First-principles data

| crystal | symmetry | system | functional | remark | result | measured |
|---|---|---|---|---|---|---|
| zinc-blende GaN | F-43m, No. 216 | +1% biaxial strain parallel to (110) | PET-OMat-S (machine-learned potential) | - | mean atomic volume 11.9 Å3/atom | unstrained GaN (P63mc): volume = 11.52 Å³/atom (diffraction) |
| BeZn4Se4Te | Imm2 | - | GW (G0W0 from HSE06) | - | calculated smallest valence-to-conduction band gap at the same k-point 2.763 eV | - |
| monoclinic SnPbGe$_{4}$S$_{2}$Te$_{4}$ | Cm, No. 8 | - | MACE-MPA-0 (machine-learned potential) | - | VRH shear modulus G 12.69 GPa; E$_{VRH}$ 33.64 GPa; maximum zone-centre phonon frequency ω$_{max}$ of the modelled cell 212.0 1/cm; alloy formation enthalpy from the P3m1 parent compounds SnGe$_{2}$STe$_{2}$ and PbGe$_{2}$STe$_{2}$ -2.540 meV per atom; Poisson's ratio from the Hill-averaged bulk and shear moduli 0.325; longitudinal wave velocity of the polycrystalline aggregate 2.896 km/s | - |
| cubic Ni$_{2}$SnO$_{4}$ | Fd-3m, No. 227 | - | DFT (r2SCAN) | not the ground state | mean atomic volume 11.1 Å3/atom | - |